1. CaB2O4(I): HSE06 calculated band gap 7.13 eV
2. NbNaO2 (space group P6_3/mmc, No. 194): r2SCAN calculated band gap 1.72 eV
3. FeMoGe (space group F-43m, No. 216): rev-vdW-DF2 calculated band gap 0.00 eV
4. phenacite (Be2SiO4): DD-r²SCANH calculated band gap 10.12 eV; vs experiment: band gap 8.5 eV (single crystal, 300 K, estimate from VUV reflection and luminescence excitation spectra)
5. RuIr2 (space group Pnma): HSE06 calculated band gap 0.00 eV
6. BiLiCs2 (space group P6_3/mmc, No. 194): HSE06+D3 calculated band gap 1.01 eV
7. ZnCd2HgMg4Sb16 (space group I222, No. 23): HSE06 calculated band gap 0.92 eV
8. rutile CrO2 (space group P42/mnm): r2SCAN calculated band gap 0.00 eV